Calculated properties

We ran HSE06 on RbCr3O8 [C2/m] and found that its theoretical lowest direct bandgap is 3.15 eV.

When hafnium pyroarsenate [R-3] is calculated with HSE06, the theoretical lowest direct bandgap is 6.42 eV, the density is 4.20 g/cm3 and the decomposition energy ΔEd (compound minus competing phases) is 23 meV per atom.

When Cs3Ag3P2 [Cmcm] is calculated with HSE06, the theoretical lowest direct bandgap is 1.73 eV.

We ran HSE06 on ZrPdSn [F-43m] and found that its theoretical lowest direct bandgap is 1.46 eV.

When diopside (CaMgSi2O6) [C2/c] is calculated with HSE06, the theoretical lowest direct bandgap is 6.97 eV, the density is 3.25 g/cm3 and the decomposition energy ΔEd (compound minus competing phases) is -8 meV per atom. In the lab, it shows a density of 3.28 g/cm³ (diopside, specific gravity).

When RaSrHf2O6 [Pmma] is calculated with HSE06, the theoretical lowest direct bandgap is 5.38 eV.

When PdSb2O6 [P-31m] is calculated with r2SCAN, the theoretical lowest direct bandgap is 1.66 eV.

When HoSF [P4/nmm] is calculated with PBE (remark: 4f levels left out), the theoretical lowest direct bandgap is 1.32 eV.

When RbKAgMgF6 [P4mm] is calculated with r2SCAN, the theoretical lowest direct bandgap is 0.37 eV.

When MgCuAs [P4/nmm] is calculated with HSE06, the theoretical lowest direct bandgap is 0.46 eV.

We ran HSEsol on RbTl4F5 [I4/mmm] and found that its theoretical lowest direct bandgap is 3.64 eV, its density is 7.61 g/cm3 and its decomposition energy ΔEd (compound minus competing phases) is 50 meV per atom.

We ran HSE06 on Mg2Cd2SeS3 [R-3m] and found that its theoretical lowest direct bandgap is 1.93 eV.

When magnesium chromate [Cmcm] is calculated with HSE06, the theoretical lowest direct bandgap is 3.87 eV.

We ran r2SCANh on Ruddlesden-Popper Sr2SnO4 [I4/mmm] and found that its theoretical lowest direct bandgap is 4.89 eV, its theoretical band gap with SOC is 4.51 eV, its density is 5.77 g/cm3 and its decomposition energy ΔEd (compound minus competing phases) is 6 meV per atom. When Sr2SnO4 (Cmce) is measured, the optical gap is 4.6 eV (roughly, at an unstated temperature, by optical absorption).

We ran r2SCAN on Li5Mg4SiAs3 [P-42m] and found that its theoretical lowest direct bandgap is 0.90 eV.

When Na2BeGeO4 [Pc] is calculated with HSE06, the theoretical lowest direct bandgap is 5.85 eV.